B32 LiIn; vdW-DF-cx; lattice parameter a 6.819 Å [expt.: a = 6.8 Å (B32)]
BiCu3S3 [No. 19]; revTPSS (remark: it relaxed far from the starting structure); lattice parameter a 6.269 Å; lattice constant b 7.448 Å; unit cell dimension c 10.545 Å [expt.: a = 6.706 Å (300 K, powder XRD, on the paper's own axes)]
chalcopyrite AgGaS2 [No. 122]; r²SCAN0; lattice parameter a 5.761 Å; unit cell dimension c 10.336 Å [expt.: a = 5.755, c = 10.28 Å (chalcopyrite, 298 K)]
ilmenite-type NaBiO3; HSE06+D3; lattice parameter a 5.515 Å; unit cell dimension c 15.582 Å [expt.: a = 5.567, c = 15.989 Å (neutron powder diffraction)]
CdCl2-type NiCl2; revTPSS (remark: it relaxed far from the starting structure); lattice parameter a 3.459 Å; unit cell dimension c 21.732 Å [expt.: a = 3.465, c = 17.304 Å (single crystal, single-crystal X-ray diffraction)]
InF3 [No. 167]; LAK; lattice parameter a 5.208 Å; unit cell dimension c 14.746 Å [expt.: a = 5.41, c = 14.377 Å (diffraction)]
InTe [Fm-3m]; HSEsol; lattice parameter a 6.148 Å [expt.: a = 6.154 Å]
K2SiO3 [No. 14]; PBE (remark: it relaxed far from the starting structure); lattice parameter a 6.321 Å; lattice constant b 13.362 Å; unit cell dimension c 15.942 Å; unit cell parameter beta 108.23 deg
Ti2GaN [P63/mmc]; revPBE; lattice parameter a 3.027 Å; unit cell dimension c 13.424 Å [expt.: a = 3 Å]
FeTe2O5Br [No. 14]; B3LYP; lattice parameter a 13.903 Å; lattice constant b 6.702 Å; unit cell dimension c 14.893 Å; unit cell parameter beta 107.10 deg
Cu3Au-type HfRh3; revPBE; lattice parameter a 3.965 Å [expt.: a = 3.912 Å (Cu3Au type)]
Ga2SnGeS6 [Fdd2]; rev-vdW-DF2; lattice parameter a 7.230 Å; lattice constant b 45.236 Å; unit cell dimension c 11.658 Å [expt.: a = 7.229, b = 45.366, c = 11.607 Å (298 K, diffraction, on the paper's own axes)]
PbBi2S4 [No. 62]; SCAN (remark: it relaxed far from the starting structure); lattice parameter a 12.190 Å; lattice constant b 4.047 Å; unit cell dimension c 14.765 Å [expt.: a = 11.742, b = 4.081, c = 14.522 Å (diffraction, on the paper's own axes)]
Bi4Ge3O12 [No. 220]; revPBE; lattice parameter a 10.853 Å [expt.: a = 10.524 Å (diffraction)]
RhPb [P6/mmm]; BEEF-vdW; lattice parameter a 5.805 Å; unit cell dimension c 4.557 Å [expt.: a = 5.678, c = 4.428 Å (CoSn type, X-ray diffraction)]
Na2W2O7 [No. 64]; RPBE; lattice parameter a 7.339 Å; lattice constant b 12.414 Å; unit cell dimension c 15.403 Å [expt.: a = 7.216, b = 11.899, c = 14.716 Å (diffraction, on the paper's own axes)]